WC gives a sheet of CdBrI (+1.6% biaxial strain in its plane) (remark: without LO-TO splitting) a highest zone-center phonon frequency of 166 cm⁻¹. DFT (PBE) predicts that NbIr3 [Pm-3m] (remark: without LO-TO splitting) has a highest zone-center phonon frequency of 163 cm⁻¹. PET-OMat-S (machine-learned potential) predicts that TaWMo2N4 [P3m1] (remark: without LO-TO splitting) has a highest zone-center phonon frequency of 606 cm⁻¹. MACE-MPA-0 (machine-learned potential) gives Ge2Sb2Se2Te3 [Cm] (remark: without LO-TO splitting) a highest zone-center phonon frequency of 166 cm⁻¹. DFT (PBEsol) predicts that Li3In [Fm-3m] (same cell size and shape as Li3Hg) (remark: without LO-TO splitting) has a highest zone-center phonon frequency of 381 cm⁻¹. DFT (PBE) predicts that GaAl2N3 [Immm] (+2% biaxial strain in the (001) plane, other dimensions held) (remark: without LO-TO splitting) has a highest zone-center phonon frequency of 604 cm⁻¹. GFN1-xTB (tight binding) predicts that Pb7SeTe6 [C2/m] (remark: without LO-TO splitting) has a highest zone-center phonon frequency of 167 cm⁻¹. DFT (PBEsol) predicts that ZrGeSiN4 [Cm] (remark: without LO-TO splitting) has a highest zone-center phonon frequency of 958 cm⁻¹. r2SCAN meta-GGA predicts that a 2D form of Sn2CO2 (biaxial strain ε∥ = +1.5%) (remark: without LO-TO splitting) has a highest zone-center phonon frequency of 677 cm⁻¹. PET-OMat-S (machine-learned potential) predicts that MoCrC2Se2 [P2/m] (remark: without LO-TO splitting) has a highest zone-center phonon frequency of 709 cm⁻¹. PET-MAD-S 1.6 (machine-learned potential) predicts that Sc3GaN4 [Pm] (same cell size and shape as In3GaN4) (remark: without LO-TO splitting) has a highest zone-center phonon frequency of 605 cm⁻¹. SevenNet-l3i5 (machine-learned potential) predicts that TiO2 (titanium dioxide) [P42/nmc] (same cell size and shape as HfO2) (remark: without LO-TO splitting) has a highest zone-center phonon frequency of 521 cm⁻¹. Measurements on unstrained TiO2 (rutile, P42/mnm) find a highest zone-centre phonon of 826 cm⁻¹ (Raman). MACE-MPA-0 (machine-learned potential) predicts that Sr2Zr2OSe5 [Amm2] (remark: without LO-TO splitting) has a highest zone-center phonon frequency of 545 cm⁻¹. r2SCAN meta-GGA gives diamond cubic Si [Fd-3m] (remark: without LO-TO splitting) a highest zone-center phonon frequency of 516 cm⁻¹. In the lab, it shows a highest zone-centre phonon of 520 cm⁻¹ (Raman scattering). DFT (PBE) gives GeTeO4 [Cmmm] (remark: without LO-TO splitting) a highest zone-center phonon frequency of 657 cm⁻¹. SevenNet-l3i5 (machine-learned potential) predicts that tetrataenite (NiFe) (remark: without LO-TO splitting) has a highest zone-center phonon frequency of 236 cm⁻¹. SevenNet-0 (machine-learned potential) predicts that Mg2ZrGeO6 [R3] (remark: without LO-TO splitting) has a highest zone-center phonon frequency of 648 cm⁻¹. r2SCAN meta-GGA gives cubic hafnium oxide [Fm-3m] (remark: without LO-TO splitting) a highest zone-center phonon frequency of 593 cm⁻¹. Experiment gives HfO2 (monoclinic, P21/c) a highest zone-centre phonon of 774 cm⁻¹ (highest Raman-active mode, Raman spectroscopy). MEAM (force field) gives MnFeCo3Ni3 [P4mm] (remark: without LO-TO splitting) a highest zone-center phonon frequency of 292 cm⁻¹. CHGNet 0.3.0 (machine-learned potential) predicts that HfVO4 [P-4m2] (remark: without LO-TO splitting) has a highest zone-center phonon frequency of 637 cm⁻¹. MACE-MPA-0 (machine-learned potential) predicts that MgPbSn2O6 [R3] (remark: without LO-TO splitting) has a highest zone-center phonon frequency of 604 cm⁻¹. DFT (PBEsol) gives KLaHf2O6 [Amm2] (remark: without LO-TO splitting) a highest zone-center phonon frequency of 770 cm⁻¹. MACE-MPA-0 (machine-learned potential) gives HfWO4 [P4/mmm] (remark: without LO-TO splitting) a highest zone-center phonon frequency of 600 cm⁻¹. DFT (PBE) predicts that Cs2BrI [P4/mmm] (biaxially strained by -1% in the (001) plane) (remark: without LO-TO splitting) has a highest zone-center phonon frequency of 74 cm⁻¹. r2SCAN meta-GGA predicts that Cd3F2Br2Cl2 [Fmmm] (remark: without LO-TO splitting) has a highest zone-center phonon frequency of 501 cm⁻¹. PET-OMat-S (machine-learned potential) predicts that ZrSiO4 (zirconium silicate) [Cmmm] (remark: without LO-TO splitting) has a highest zone-center phonon frequency of 816 cm⁻¹. Experimentally, ZrSiO4 (zircon, tetragonal, I41/amd) has a highest zone-centre phonon of 1008 cm⁻¹ (Raman spectroscopy). CHGNet 0.3.0 (machine-learned potential) gives LaGa2 [P6/mmm] (remark: without LO-TO splitting) a highest zone-center phonon frequency of 83 cm⁻¹. SevenNet-l3i5 (machine-learned potential) predicts that In5AlSb2As4 [Pmm2] (remark: without LO-TO splitting) has a highest zone-center phonon frequency of 330 cm⁻¹. DFT (PBEsol) gives a sheet of PtSe2 (+1% uniaxial strain in its plane, at right angles to a shortest lattice vector) (remark: without LO-TO splitting) a highest zone-center phonon frequency of 230 cm⁻¹. DFT (PBE) predicts that a sheet of TaS2 (remark: without LO-TO splitting) has a highest zone-center phonon frequency of 366 cm⁻¹. DFT (PBEsol) predicts that InGa2AlO6 [R3] (biaxially strained by -2.4% in the (0001) plane) (remark: without LO-TO splitting) has a highest zone-center phonon frequency of 694 cm⁻¹. GFN1-xTB (tight binding) predicts that Si2CGe [P3m1] (-1.2% uniaxial strain along [0001]) (remark: without LO-TO splitting) has a highest zone-center phonon frequency of 670 cm⁻¹.